crystal  space group  system  functional  remark  total magnetic moment per atom [Bohr magnetons per atom]  measured
Na2CrGe3O9  P1  -  PBE+U  -  0.1  -
Sr2HfMnO6  P4/mmm, #123  -  GGA-PBEsol  not the ground state  0.3  -
CoNi2Si2  I4/mmm, #139  under an applied pressure of 3 GPa  GGA-PBE  -  0.1  -
Rb2LiFeF6  P-3m1  -  PBE+U  -  0.5  -
Co3B  P-3m1, #164  -  GGA-PBE  -  0.7  Co3B (Pnma): saturation moment per atom 0.84 μB (printed per 3d atom)
V3Se4  C2/m, #12  biaxially strained by +1% in the (001) plane  GGA-PBE  -  0.3  -
Ti2CrN3  P-3m1, #164  applied [1-100]–[0001] shear of +4.5%  r²SCAN  -  0.4  -
Nb7Ni6B8  P6/m, #175  -  GGA-PBE  -  0.0  -
ErNi4Ag  F-43m, #216  biaxially strained by -1.5% in the (001) plane  GGA-PBEsol  doubtful  0.6  -
TiYAl2O6  I-42m  -  GGA-PBEsol  -  0.1  -
Rb3MnZn2F9  P63/mmc  -  r²SCAN  -  0.3  -
La3Ni2Ga2  Pbcm  -  GGA-PBE  -  0.0  -
V5Ag7O12  C2  -  r²SCAN  -  0.3  -
PtCo  C2/m  -  GGA-PBEsol  -  1.1  PtCo (tetragonal, P4/mmm): saturation moment per atom 1.18 μB
NaGdSSe  R3m, #160  biaxially strained by +3% in the (0001) plane  GGA-PBE  -  1.8  -
V2SSeTe2  Cm, #8  -  rVV10  -  0.3  -
Mg2CoF6  P-31c  -  PBE+U  -  0.3  -
AgCuCr2O4  C2/m, #12  -  WC+U  -  0.8  -
KLiFeO2  Cccm  -  PBE+U  -  0.0  -
LiNiRhF6  P42nm, #102  -  r²SCAN  -  0.2  -
FeNiSi2O6  R-3, #148  -  GGA-PBE  -  0.6  -
Mn3Zn2Tl  P4/mmm, #123  -  GGA-PBEsol  -  1.7  -
CdMnTe2  Cmmm, #65  biaxially strained by -2% in the (100) plane  GGA-PBEsol  -  0.0  -
Sb2RuCoO6  P4mm, #99  -  r²SCAN  -  0.4  -
cubic double perovskite Ba2CaOsO6  -  under an applied pressure of 3 GPa  r²SCAN  -  0.2  -
MnFeCo3Pt3  Pmmm  -  LDA  doubtful  1.0  -
CdCo4O5  I-4m2, #119  -  r²SCAN  -  1.2  -
Rb2LiNiF6  Fm-3m, #225  -  r²SCAN  -  0.0  -
Tl2Mn3O7  P-1, #2  -  r²SCAN  -  0.8  -
Eu3In4Si6  P-3m1, #164  -  PBE+U  -  1.6  -
NaFeO2  C2/m, #12  -  r2SCAN+rVV10  doubtful  0.0  NaFeO2 (R-3m): saturation moment per atom 1.25 μB (in a saturating field, pulsed-field magnetization to 25 T)
V2GeO4F2  Pnma, #62  biaxially strained by +1% in the (100) plane  r²SCAN  -  0.4  -